First-principles data

We ran DFT-LDA on cubic NiCoSi (space group F-43m, no. 216) and found that its magnetic moment per atom is 0.32 Bohr magnetons per atom.
We ran r2SCAN meta-GGA on monoclinic CrCuO2 (space group C2/m, no. 12) (+1% biaxial strain parallel to (001)) and found that its magnetic moment per atom is 0.00 Bohr magnetons per atom.
When cubic FeF3 (space group Pm-3m, no. 221) is calculated with DFT-LDA, the magnetic moment per atom is 1.16 Bohr magnetons per atom.
We ran r2SCAN meta-GGA on Sr3FeGe5O14 (space group C2) and found that its magnetic moment per atom is 0.18 Bohr magnetons per atom.
We ran DFT (PBEsol) on MnCr2O4 (space group F-43m) (+2% biaxial strain in the (001) plane, other dimensions held) and found that its magnetic moment per atom is 0.86 Bohr magnetons per atom. Experiment gives unstrained MnCr2O4 (spinel, Fd-3m) a saturation moment per atom of 0.166 μB (0 K).
When orthorhombic NbCrSe4 (space group Cmmm, no. 65) is calculated with r2SCAN meta-GGA, the magnetic moment per atom is 0.48 Bohr magnetons per atom.
When orthorhombic VTiPb2S6 (space group Pmm2, no. 25) is calculated with DFT-LDA, the magnetic moment per atom is 0.09 Bohr magnetons per atom.
When rhombohedral FeCrO3 (space group R32, no. 155) (+2.25% biaxial strain parallel to (11-20)) is calculated with DFT (PBE), the magnetic moment per atom is 0.00 Bohr magnetons per atom.
We ran r2SCAN meta-GGA on cubic FeZn2Si (space group Fm-3m, no. 225) (fixed Co2FeSi cell) and found that its magnetic moment per atom is 0.45 Bohr magnetons per atom.
We ran r2SCAN meta-GGA on monoclinic Mn2P2O7 (space group C2/m, no. 12) (starting from the C2 structure) (remark: not the ground state) and found that its magnetic moment per atom is 0.91 Bohr magnetons per atom.
We ran r2SCAN meta-GGA on tetragonal VMnNaF6 (space group P4_2nm, no. 102) and found that its magnetic moment per atom is 0.78 Bohr magnetons per atom.
When a sheet of VOCl is calculated with vdW-DF-C09, the magnetic moment per atom is 0.67 Bohr magnetons per atom.
When Cu2MnGaSe4 (space group I-4) (+0.8% biaxial strain in the (001) plane) is calculated with DFT (PBE), the magnetic moment per atom is 0.50 Bohr magnetons per atom.
We ran DFT (PBE) on Co7GeSi (space group P3m1) and found that its magnetic moment per atom is 0.97 Bohr magnetons per atom.
We ran DFT-LDA on Cr2SbTe2 (space group P63/mmc) and found that its magnetic moment per atom is 1.09 Bohr magnetons per atom.
We ran DFT (PBEsol) on a sheet of MoVO5 (in-plane uniaxial ε = -1%, ⊥ shortest lattice translation) (remark: doubtful) and found that its magnetic moment per atom is 0.09 Bohr magnetons per atom.
We ran DFT (PBEsol) on trigonal MnSnNBi (space group P3m1, no. 156) (remark: not the ground state) and found that its magnetic moment per atom is 0.97 Bohr magnetons per atom.
We ran DFT (PBE) on rhombohedral Al4Ni2CoRu (space group R-3m, no. 166) (+1.6% biaxial strain in (0001), no Poisson relaxation) and found that its magnetic moment per atom is 0.16 Bohr magnetons per atom.
We ran DFT (PBE) on cubic FeCl2 (space group Fm-3m, no. 225) (remark: not the ground state) and found that its magnetic moment per atom is 1.33 Bohr magnetons per atom. Measurements on FeCl2 (R-3m) find a saturation moment per atom of 1.467 μB (single crystal, in a saturating field, 4.2 K, saturation magnetisation above the metamagnetic transition).
We ran PBEsol+U on Cr2CaO4 spinel (spin-polarized, FM) and found that its magnetic moment per atom is 0.86 Bohr magnetons per atom.
When VAsO4F (space group C2/c) is calculated with PBE+U, the magnetic moment per atom is 0.14 Bohr magnetons per atom.
We ran r2SCAN meta-GGA on In2MnO5 (space group Cmc21) and found that its magnetic moment per atom is 0.38 Bohr magnetons per atom.
We ran DFT (PBEsol) on rhombohedral AlCo (space group R-3m, no. 166) (spin-polarized, FM) and found that its magnetic moment per atom is 0.31 Bohr magnetons per atom.
When hexagonal NiBi (space group P6_3/mmc, no. 194) (fixed BiPd cell) is calculated with WC, the magnetic moment per atom is 0.00 Bohr magnetons per atom.